According to HSE, As1 Ga1 In3 P3 (Pm, no. 6) has a lowest optical phonon frequency at Γ (imaginary shown as negative) of 59.86 cm^-1.
According to GGA-PBEsol, AgAuAl2O4 (P-6m2) (1 + 1 superlattice) has a bulk modulus B of 182 GPa.
At the TM level, Br6 Cs1 Hg1 La1 (P312, no. 149) (at 1 GPa) shows an average volume per atom of 37.8 Å³ per atom.
At the rVV10 level, Al1 N2 V4 Zn1 (P-6m2, no. 187) shows a calculated VBM–CBM gap of 0.00 eV.
At the r²SCAN level, Cu1 Na1 S1 (F-43m, no. 216) shows a harmonic mean of the directional hole effective masses of 0.459 m₀.
At the HISS level, Cr1 Ir1 Ta2 (P4/mmm, no. 123) shows a calculated VBM–CBM gap of 0.00 eV.
According to rVV10, Mg2 Sb2 Yb1 (P-3m1, no. 164) has an average volume per atom of 28.9 Å³ per atom. In the lab, it shows a volume of 28.24 Å³/atom (diffraction).
At the GGA-PBEsol level, Si3C2Ge (Cm) shows an average volume per atom of 13.7 Å³ per atom.
At the DFT-LDA level, Mg1 S2 Se1 Sn2 (Immm, no. 71) shows an average volume per atom of 22.2 Å³ per atom.
According to GGA-PBEsol, Fe2 Ni1 W1 (P4/mmm, no. 123) (at 2.5 GPa) has a magnetization M of 0.37 Bohr magnetons per atom.
At the SevenNet-0 (machine-learned potential) level, Cu3 S4 Sb1 (P-43m, no. 215) shows an average volume per atom of 19.8 Å³ per atom. Experimentally, Cu3 S4 Sb1 (I-42m) has a volume of 19.55 Å³/atom (diffraction).
According to PET-OMat-S (machine-learned potential), Mo2 Nb3 Ru1 (P4/mmm, no. 123) has an average volume per atom of 16.7 Å³ per atom.
According to HSE, LaZrPd2 (P4/mmm) (remark: doubtful: it includes the strain energy of another functional's geometry) has a formation energy per atom of -0.78 eV atom⁻¹.
According to N12, La2AsTe (P4/mmm) has a bulk modulus B of 62 GPa.
At the r²SCAN+D3(BJ) level, Pt1 S3 Te1 Zr1 (P3m1, no. 156) (-0.5% biaxial strain in the (0001) plane) shows a lowest optical phonon frequency at Γ (imaginary shown as negative) of 28.02 cm^-1.
According to DFT-LDA, Fe6Co4NiPt (C2/m) (remark: doubtful: it includes the strain energy of another functional's geometry) has a formation energy per atom of 0.06 eV atom⁻¹.